1. rock-salt sodium bromide (110) surface in #225, 12.6 Å thin film: LDA valence band maximum below the vacuum level 6.2 eV
2. CdTe (cadmium(II) telluride), (110) slab, 7.0 Å thin film: LDA valence band maximum below the vacuum level 5.5 eV [lab value: ionisation energy 5.79 eV (single crystal, (110) face, 1x1 surface)]
3. Pb₂SnSe₃ (100) surface in #71, 4.3 Å thin film: r2SCAN valence band maximum below the vacuum level 4.9 eV
4. Al₂O₃ (aluminium oxide) in #60, (100) slab, 10.6 Å thin film: r2SCAN valence band maximum below the vacuum level 6.4 eV
5. tetragonal hafnium dioxide (100) surface, 7.1 Å thin film: revPBE valence band maximum below the vacuum level 5.6 eV
6. HfSnO₄ (100) surface in #65, 10.2 Å thin film: r2SCAN valence band maximum below the vacuum level 7.5 eV
7. ThCr2Si2-type BaRu₂As₂ (101) surface, 4.0 Å thin film: PBE valence band maximum below the vacuum level 4.2 eV
8. alpha-dirhodium trioxide (0001) surface, 7.0 Å thin film: PBE valence band maximum below the vacuum level 4.9 eV
9. ordered GeSb₂Se₁.₅Te₂.₅ in #8, ultrathin sheet, number of layers: 2: LDA (remark: doubtful) valence band maximum below the vacuum level 5.9 eV
10. GaS in R-3m, sheet, 3 layers: PBE+D3(BJ) valence band maximum below the vacuum level 5.7 eV [lab value: GaS (P63/mmc): ionisation energy 6.5 eV (ultraviolet photoemission in ultrahigh vacuum)]
11. InCr₃O₄Cl₄ in #25, ultrathin sheet, 1 layer thick: r²SCANh (remark: doubtful) valence band maximum below the vacuum level 7.2 eV
12. CrPS₄ (chromium phosphorus tetrasulfide) in #12, ultrathin sheet, number of layers: 2: HSE06 valence band maximum below the vacuum level 6.6 eV
13. 3R-tungsten(IV) sulfide, ultrathin sheet, 1 layer thick: optB88-vdW valence band maximum below the vacuum level 5.9 eV [lab value: WS2 (R3m): ionisation energy 5.74 eV (film, 1 layer)]
14. ordered Mg₀.₅Zn₀.₅O (11-20) surface in #156, 8.2 Å thin film: BLYP valence band maximum below the vacuum level 5.6 eV
15. SrBi2O6 in P-31m, (11-20) surface, 8.4 Å film: HSE06 valence band maximum below the vacuum level 8.1 eV
16. ZrO2 in P42/nmc, (100) surface, 10.8 Å film: LAK valence band maximum below the vacuum level 6.1 eV